Calculated properties

r2SCAN+rVV10 run on tetradymite-type Sb₂Te₂Se in R3̄m, #166 finished: compression modulus = 31 GPa [experiment: bulk modulus = 44 GPa (powder, high-pressure X-ray diffraction)]
r2SCAN+rVV10 run on Ba2HfNbO6 in Fm-3m finished: compression modulus = 182 GPa
r2SCAN run on monoclinic ordered Ge₀.₇₅Si₀.₂₅O₂ in C2/m, #12 finished: compression modulus = 266 GPa
PBEsol run on cubic ScTiOs₂ in Fm3̄m, #225 finished: compression modulus = 224 GPa
r2SCAN run on cubic HfSn₆S₈ in Fm3̄m, #225 finished: compression modulus = 52 GPa
r2SCAN run on perovskite GdTiO₃ finished: compression modulus = 193 GPa
r2SCAN+rVV10 run on orthorhombic ZnGeAs₂ in Pbam, #55 finished: compression modulus = 69 GPa
r2SCAN+U run on ZnNi9O10 in P-1 finished: compression modulus = 211 GPa
r2SCAN+rVV10 run on orthorhombic ZnTe in Cmcm, #63 finished: compression modulus = 39 GPa [experiment: ZnTe (cubic ZnS type, F-43m): bulk modulus = 51 GPa (mean cation polyhedral modulus, equals crystal's by symmetry)]
PBEsol run on cubic Co₃IrGa₄ in Im3̄m, #229 finished: compression modulus = 209 GPa
r2SCAN run on monoclinic CaPt₃O₆ in C2/m, #12 finished: compression modulus = 58 GPa
r2SCAN+rVV10 run on Bi3PdGe2Sb3O18 in P312 finished: compression modulus = 160 GPa
r2SCAN run on ScZr6N8 in Fm-3m finished: compression modulus = 239 GPa
r2SCAN run on TaOsP in Pnma finished: compression modulus = 303 GPa
r2SCAN run on hexagonal TbZnSn in P6₃/mmc, #194 finished: compression modulus = 71 GPa
r2SCAN run on orthorhombic Cs₂HfWB₂O₉ in P2₁2₁2₁, #19 finished: compression modulus = 29 GPa
r2SCAN run on orthorhombic Fe₃Al₂B₂ in Cmmm, #65 finished: compression modulus = 174 GPa
r2SCAN run on Ag2AuSn5P6 in I-42m finished: compression modulus = 62 GPa
r2SCAN run on tetragonal HfTa₄C₄ in I4/m, #87 finished: compression modulus = 262 GPa
r2SCAN+U run on tetragonal Cu₂(NH₃)₄SO₄ in I4̄2d, #122 finished: compression modulus = 27 GPa
r2SCAN run on cubic NiRh₃Si₈ in Pm3̄m, #221 finished: compression modulus = 173 GPa
r2SCAN run on K8Ba4Y4Se11SI3Br in P21/m finished: compression modulus = 30 GPa
r2SCAN run on monoclinic ZnGa₂SnN₄ in Pc, #7 finished: compression modulus = 174 GPa
PBEsol run on cubic HfTiNbTc in F4̄3m, #216 finished: compression modulus = 171 GPa
r2SCAN run on Ag2BeSiO4 in C2221 finished: compression modulus = 140 GPa
r2SCAN run on trigonal Cu₃₇Ga₉Si₆ in P3, #143 finished: compression modulus = 143 GPa
r2SCAN run on orthorhombic AgZn₃ in Pmmn, #59 finished: compression modulus = 102 GPa
r2SCAN+rVV10 run on tetragonal CaZnBi₂ in I4/mmm, #139 finished: compression modulus = 42 GPa
r2SCAN run on cubic LiNi₂Si in Fm3̄m, #225 finished: compression modulus = 166 GPa
r2SCAN run on orthorhombic La₄SbO₄Cl in Cmmm, #65 finished: compression modulus = 67 GPa
r2SCAN+rVV10 run on TiOF in P21/c finished: compression modulus = 154 GPa
PBEsol run on tetragonal Sc₃Rh₄Al in P4/mmm, #123 finished: compression modulus = 167 GPa